Simulation summary

Q: What does DFT (r2SCAN) give for Cu₄AgDy (No. 216) (biaxially strained by -1% in the (111) plane)?
A: The theoretical bandgap is 0.0 eV.

Q: What does hybrid DFT (HSE06) give for Cs2BaF4 (I4/mmm)?
A: The theoretical bandgap is 7.0 eV.

Task: estimate the DFT-LDA result for LuHBrI (No. 164) (P3̄m1-ordered, unlike-pair fraction 25%).
Answer: theoretical bandgap 2.9 eV

Task: estimate the r2SCANh result for NaTaI6 (C2/m) (+2% biaxial strain in the (010) plane, other dimensions held).
Answer: theoretical bandgap 1.8 eV

Task: estimate the hybrid DFT (HSE06) result for Ge₅Si₇C₄ (No. 6) (remark: doubtful).
Answer: theoretical bandgap 0.3 eV

Task: estimate the DFT (r2SCAN) result for Zn₂Au₂Pb₃P₄ (No. 164) (shear strain of +3.6% between the [112̄0] and [0001] directions).
Answer: theoretical bandgap 0.0 eV

Q: What does hybrid DFT (HSE06) give for Mo₂Ti₂HfN₅ (No. 160)?
A: The theoretical bandgap is 0.0 eV.

Q: What does HSE06+D3(BJ) give for V2Se (P4/nmm) (+0.8% uniaxial strain along [001])?
A: The theoretical bandgap is 0.0 eV.

Q: What does HSE12 give for calcium hafnium sulfide (No. 148)?
A: The theoretical bandgap is 3.5 eV.

Q: What does CAM-B3LYP give for Zn₄O₃Se (No. 121) (lattice fixed to that of Zn₄O₃S)?
A: The theoretical bandgap is 4.8 eV.

Q: What does HSE06@PBE give for GaAlN₂ (No. 156) (uniaxial [0001] strain of +1.2%)?
A: The theoretical bandgap is 4.1 eV.

Task: estimate the M11-L result for Sc₅Sb₄Se (No. 87) (+1.5% strain along the [100] axis, no transverse cell relaxation).
Answer: theoretical bandgap 0.0 eV

Q: What does hybrid DFT (HSE06) give for NiMoTi₂ (No. 225)?
A: The theoretical bandgap is 0.0 eV.

Q: What does HSE06+D3(BJ) give for carbon diselenide (No. 64)?
A: The theoretical bandgap is 2.6 eV.

Q: What does hybrid DFT (HSE06) give for Pt₂Ag₅ (No. 139)?
A: The theoretical bandgap is 0.0 eV.

Q: What does DFT (r2SCAN) give for AgLi₃I₄ (No. 7)?
A: The theoretical bandgap is 3.6 eV.

Q: What does hybrid DFT (HSE06) give for AlIn₂P₂As (No. 156)?
A: The theoretical bandgap is 1.4 eV.

Q: What does HSE06+D3 give for C₄H₉N₅ (No. 15) (biaxially strained by -0.5% in the (001) plane)?
A: The theoretical bandgap is 7.0 eV.

Task: estimate the DFT (PBEsol) result for SC16 gallium arsenide (uniaxial [110] strain of -1%).
Answer: theoretical bandgap 0.0 eV
In the lab, unstrained GaAs (F-43m) shows a band gap of 1.42 eV (298 K, direct).

Task: estimate the AM05 result for SrAl2SnO6 (P4/mmm).
Answer: theoretical bandgap 0.0 eV

Q: What does DFT (PBEsol) give for In₃AgNd (No. 107)?
A: The theoretical bandgap is 0.0 eV.

Task: estimate the hybrid DFT (HSE06) result for Cd7BeS6Se2 (P3m1) (+2% biaxial strain in the (11-20) plane, other dimensions held).
Answer: theoretical bandgap 1.5 eV

Task: estimate the evGW0@r2SCAN result for alpha-bismuth oxide (+2% strain along the [100] axis, no transverse cell relaxation).
Answer: theoretical bandgap 3.2 eV
Experimentally, unstrained Bi2O3 (α, monoclinic, P21/c) has a band gap of 2.85 eV.

Task: estimate the WC result for B₄N₃P (No. 38).
Answer: theoretical bandgap 0.5 eV

Task: estimate the PBEsol+D3 result for C₁₈H₁₀Cl₂N₂O₄ (No. 14) (at p = 1.5 GPa).
Answer: theoretical bandgap 0.0 eV

Task: estimate the B1WC result for Hf2Ag2ZnF14 (C2/m).
Answer: theoretical bandgap 1.1 eV

Q: What does DFT (r2SCAN) give for Sn₂GeSe₆ (No. 148)?
A: The theoretical bandgap is 0.6 eV.

Q: What does GW (G0W0@PBE) give for B1 rubidium fluoride (uniaxial [001] strain of +1%)?
A: The theoretical bandgap is 9.0 eV.
Experiment gives unstrained RbF (NaCl structure, Fm-3m) a band gap of 10.3 eV.

Task: estimate the PBEsol+DMFT result for AlMn₃B₄ (No. 47) (biaxially strained by -2% in the (001) plane).
Answer: theoretical bandgap 0.0 eV

Q: What does DFT (PBEsol) give for Cu₃Ni₄Co (No. 10) (+2% biaxial strain parallel to (001), zero out-of-plane strain)?
A: The theoretical bandgap is 0.0 eV.

Q: What does DD-r2SCANH give for beta-lead(II) oxide?
A: The theoretical bandgap is 3.3 eV.
Experiment gives it a band gap of 2.7 eV (β-PbO massicot, orthorhombic).

Q: What does DFT (PBEsol) give for ZnLiNaS₂ (No. 156) (biaxially strained by +1.5% in the (0001) plane)?
A: The theoretical bandgap is 1.7 eV.
In experiments on unstrained ZnLiNaS2 (alloy, P-3m1), the band gap is 3.41 eV (UV-Vis transmission).